First-principles data

## GaLi₃I₄ (space group I4/mmm)
PET-OMat-S (machine-learned potential) results
volume per atom: 30 A^3/atom

## CaSb₂O₆ (space group C2/m)
optPBE-vdW results
volume per atom: 15 A^3/atom
experiment: CaSb2O6 (P-31m): volume 13.27 Å³/atom (294 K, diffraction)

## PbKCsF₆ (space group P312)
PBEsol+D3 results
volume per atom: 23 A^3/atom

## CuNi2Sn (space group P4/mmm)
r²SCAN results
volume per atom: 13 A^3/atom
experiment: CuNi2Sn (Fm-3m): volume 13.05 Å³/atom (diffraction)

## F (space group Fmmm), at a pressure of 3 GPa
rVV10 results
remark: doubtful: two programs disagree under rVV10
volume per atom: 12 A^3/atom

## TaZr₅Si₄ (space group P4/m)
LDA results
volume per atom: 17 A^3/atom

## 3R-MoSe₂
r2SCAN+D3(BJ) results
volume per atom: 20 A^3/atom

## Bi₂Cu₄Ca (space group R3̄m)
r²SCAN results
volume per atom: 20 A^3/atom

## Sc₂Te (space group I4/mmm)
LDA results
volume per atom: 21 A^3/atom

## SiO₂ (space group Cc)
MACE-MPA-0 (machine-learned potential) results
volume per atom: 16 A^3/atom
experiment: volume 14.74 Å³/atom (diffraction)

## Sn₃O₄ (space group P2₁/c), +3.6% equibiaxial strain in (100)
rVV10 results
volume per atom: 18 A^3/atom

## TaHfSi (space group Ima2)
r²SCAN results
volume per atom: 17 A^3/atom